Calculated properties

When tetragonal Al<sub>2</sub>AgSc<sub>3</sub> (P4/mmm, no. 123) (on the lattice of Sc3CuAl2) is calculated with DFT (PBEsol) (remark: without LO-TO splitting), the top optical phonon is 314 cm⁻¹. When hexagonal Cd<sub>3</sub>Pt<sub>2</sub>Sr (P6/mmm, no. 191) is calculated with DFT (PBEsol) (remark: without LO-TO splitting), the top optical phonon is 207 cm⁻¹. When trigonal ZrSeTe (P-3m1, no. 164) is calculated with r²SCAN+rVV10, the density of states within about 0.2 eV of the Fermi level is 0.117 states/eV per atom. We ran PBEsol+D3 on trigonal Al<sub>2</sub>GaAs<sub>3</sub> (P31m, no. 157) (on the lattice of GaAl2P3) and found that its calculated smallest direct gap is 1.556 eV. When SnHfO3 (P21/m) is calculated with mBEEF (remark: doubtful), the mean electron mass is 1.07 electron masses. When hexagonal Ni<sub>5</sub>Pt (P-6m2, no. 187) (-0.75% biaxial strain in the (0001) plane) is calculated with PET-OMat-S (machine-learned potential), the lowest optical phonon at the zone centre (negative if imaginary) is 48.54 cm⁻¹. We ran DFT (PBEsol) on Ti2MoGe2 (C2/m) and found that its energy of formation is -0.28 eV per atom. When ZrSi2C3 (Imm2) (+3% uniaxial strain along [010]) is calculated with DFT (PBEsol) (remark: without LO-TO splitting), the top optical phonon is 790 cm⁻¹. We ran DFT (LDA) on monoclinic SnMgO<sub>3</sub> (P2<sub>1</sub>/m, no. 11) and found that its volume is 12.8 Å³ per atom. When rock-salt CrN is calculated with DFT (r2SCAN), the volume is 9.2 Å³ per atom. In experiments on CrN (Fm-3m), the volume is 8.92 Å³/atom (diffraction). We ran GW (G0W0@HSE06) on trigonal AlNaS<sub>2</sub> (P-3m1, no. 164) and found that its calculated smallest direct gap is 5.125 eV. We ran DFT (PBEsol) on YAuO2 (R-3m) and found that its elastic constant C13 is 100.6 GPa, its elastic constant C33 is 291.9 GPa, its elastic constant C44 is 8.95 GPa and its Poisson's ratio (Hill average) is 0.394. We ran HSEsol on orthorhombic Ta<sub>2</sub>HfC<sub>2</sub> (Immm, no. 71) and found that its calculated band gap is 0.00 eV. When tetragonal Al<sub>2</sub>Pt<sub>3</sub>Mo (P4/mmm, no. 123) (on the lattice of MoRh3Al2) is calculated with BEEF-vdW, the density of states within about 0.2 eV of the Fermi level is 0.647 states/eV per atom. We ran rev-vdW-DF2 on rhombohedral Sn<sub>2</sub>Si<sub>3</sub>Ge<sub>5</sub> (R3m, no. 160) (+2.25% shear strain between [0001] and [1-100]) and found that its calculated band gap is 0.00 eV. We ran WC on rhombohedral SiGe (R-3m, no. 166) (+3% biaxial strain in the (11-20) plane, other dimensions held) (remark: doubtful: the gap is so narrow that the bands may be crossed or inverted) and found that its calculated smallest direct gap is 0.185 eV. When monoclinic PbBaSe<sub>3</sub> (C2/m, no. 12) is calculated with AM05, the energy of formation is -0.95 eV per atom. When trigonal InSiS<sub>3</sub> (P-31m, no. 162) (+0.5% biaxial strain in the (0001) plane) is calculated with r²SCAN+D3(BJ) (remark: without LO-TO splitting), the top optical phonon is 591 cm⁻¹. We ran hybrid DFT (HSE06) on orthorhombic AlIn<sub>3</sub>N<sub>3</sub>Sb (Pmm2, no. 25) and found that its calculated band gap is 0.00 eV. We ran DFT (r2SCAN) on hexagonal Zn<sub>3</sub>AgY<sub>3</sub>Si<sub>2</sub> (P-62m, no. 189) and found that its density of states within about 0.2 eV of the Fermi level is 0.240 states/eV per atom. When trigonal In<sub>2</sub>Te (P-3m1, no. 164) is calculated with MACE-MPA-0 (machine-learned potential), the volume is 31.9 Å³ per atom. We ran hybrid DFT (HSE06) on tetragonal Hf<sub>3</sub>SiO<sub>8</sub> (I-42m, no. 121) (on the lattice of Hf3GeO8) and found that its calculated band gap is 6.21 eV. We ran HSE06+BSE on trirutile-type Ta<sub>2</sub>MgO<sub>6</sub> (+3% biaxial strain in the (001) plane) and found that its refractive index at 589 nm with excitons is 2.321. Measurements on unstrained Ta2MgO6 (P42/mnm) find a refractive index of 2.18 (along c, direct focusing in a polarizing microscope). When trigonal In<sub>2</sub>Au<sub>2</sub>Sb (P-3m1, no. 164) (-1.5% uniaxial strain along [11-20]) is calculated with DFT (LDA), the density of states within about 0.2 eV of the Fermi level is 0.395 states/eV per atom. When L21 GaNi<sub>2</sub>Ti is calculated with DFT (PBEsol), the density of states within about 0.2 eV of the Fermi level is 0.832 states/eV per atom and the mean Fermi velocity is 2.755 10⁵ m/s. When trigonal TiTa<sub>2</sub>Si<sub>3</sub>C<sub>6</sub> (P3m1, no. 156) is calculated with hybrid DFT (HSE06), the density of states within about 0.4 eV of the Fermi level is 0.251 states/eV per atom, the shear modulus (Hill average) is 89.88 GPa, the Young's modulus (Hill average) is 236.2 GPa, the elastic constant C11 is 388.4 GPa, the elastic constant C12 is 134.7 GPa and the elastic constant C13 is 119.9 GPa. When trigonal Sn<sub>3</sub>Pb<sub>3</sub>S<sub>2</sub>Se<sub>4</sub> (P-3m1, no. 164) is calculated with DFT (PBEsol), the energy of formation is -0.50 eV per atom. When trigonal V<sub>3</sub>Ti<sub>2</sub>S<sub>4</sub>Se<sub>6</sub> (P3m1, no. 156) is calculated with r²SCAN+rVV10, the lowest optical phonon at the zone centre (negative if imaginary) is 17.86 cm⁻¹. When SrCuPtSn2 (I-4m2) is calculated with r²SCAN+SOC, the calculated band gap is 0.00 eV. We ran DFT (PBEsol) on monoclinic SnAlNaTe<sub>2</sub>Se<sub>2</sub> (C2, no. 5) and found that its mean electron mass is 0.48 electron masses. When Ag2Se (P212121) is calculated with DFT (r2SCAN), the energy of formation is -0.13 eV per atom. Measurements on it find a formation enthalpy of -0.131 eV/atom (298 K). We ran DFT (r2SCAN) on hexagonal CuLaTe (P-6m2, no. 187) and found that its volume is 24.6 Å³ per atom.